Calculated properties

Crystal	Space group	Case	Functional	Remark	Result	measured
Cr2Te3	R-3	-0.5% biaxial strain in the (11-20) plane	GGA-PBEsol	-	net magnetization 1.21 μ_B/atom	unstrained CrTe1.5 (alloy, P-31c): saturation moment per atom 0.72 μB (5 K, magnetisation isotherm)
CoMnNi3Pd3	P-4m2	+2% uniaxial strain along [001], other dimensions held	GGA-PBEsol	-	DOS near EF (about ±0.2 eV) 1.095 states/eV per atom; spin polarization around the Fermi energy -69.00 %; highest spin moment of any atom 3.721 μ_B; elastic strain energy 4.062 meV atom⁻¹; σ_uniaxial (tensile > 0) 5.124 GPa	-
Au5Cu3Sn8	C2/m	-	r²SCAN	-	cell volume per atom 21.3 Å3/atom	-
Fe2Mn	P-3m1	+1.5% biaxial strain in the (10-10) plane, other dimensions held	GGA-PBE	-	net magnetization 1.75 μ_B/atom	-
orthorhombic InS	-	-	GGA-PBEsol	-	softest optical mode frequency at q = 0 (negative if unstable) 39.17 1/cm	-
MgCdPI	P3m1	+1% biaxial strain in the (0001) plane, other dimensions held	LDA	-	calculated lowest direct bandgap 0.317 eV	-
cotunnite HfO2	Pnma	+2% biaxial strain in the (010) plane	GGA-PBE	-	calculated bandgap energy 3.11 eV	HfO2 (phase not stated): band gap 6.0 eV (gate oxide)
15R-ZnS	R3m	at 6 GPa	GGA-PBEsol	-	cell volume per atom 18.0 Å3/atom	ZnS (15-layer polytype, R3m) at ambient pressure: volume 19.85 Å³/atom (diffraction)
Cr2S3	R-3	-	r²SCAN	doubtful: it includes the strain energy of another functional's geometry	enthalpy of formation -1.00 eV/atom	Cr2S3 (phase not stated): formation enthalpy -432.3 kJ/mol (298.15 K)
AgCoCuSn	F-43m	at 2.5 GPa	GGA-PBE	doubtful	net magnetization 0.16 μ_B/atom	-
BGaP2	P3m1	-	HSE	-	calculated lowest direct bandgap 1.840 eV	-
Ru	Fm-3m	-	GGA-PBE	-	bulk elastic modulus 309 GPa	Ru (P63/mmc): bulk modulus 320.8 GPa (298 K, isothermal)